According to r2SCAN, Ba₂AlRuO₆ (Fm3̄m, cubic) has an average volume per atom of 12 Å³ per atom.

At the r2SCAN level, Ca₁₁(CN₂)₂N₆ (P4₂/mnm, tetragonal) shows an average volume per atom of 16 Å³ per atom.

At the r2SCAN level, YbAsO₄ (I4₁/amd, tetragonal) shows an average volume per atom of 13 Å³ per atom. In experiments on it, the volume is 12.64 Å³/atom (293 K, diffraction).

According to r2SCAN+rVV10, BaSrAg₂As₂ (P3̄m1, trigonal) has an average volume per atom of 26 Å³ per atom.

According to r2SCAN+U, Ba₂TaVO₆ (I4/mmm, tetragonal) has an average volume per atom of 13 Å³ per atom.

According to r2SCAN, Hf₂CP (P6₃/mmc, hexagonal) has an average volume per atom of 15 Å³ per atom.

At the r2SCAN level, Ca2Zr7O16 (R-3) shows an average volume per atom of 12 Å³ per atom.

According to r2SCAN+rVV10, rock-salt NdTe has an average volume per atom of 32 Å³ per atom. In the lab, NdTe (Fm-3m) shows a volume of 30.50 Å³/atom (diffraction).

At the r2SCAN level, ZrNbO₄ (C2/m, monoclinic) shows an average volume per atom of 14 Å³ per atom.

According to r2SCAN, NiFeN (P4/mmm, tetragonal) has an average volume per atom of 10 Å³ per atom.

At the r2SCAN level, L12 PuPt₃ shows an average volume per atom of 18 Å³ per atom. Measurements on PuPt3 (Pm-3m) find a volume of 17.29 Å³/atom (diffraction).

At the r2SCAN+U level, Y₂BiFeO₇ (Imma, orthorhombic) shows an average volume per atom of 13 Å³ per atom.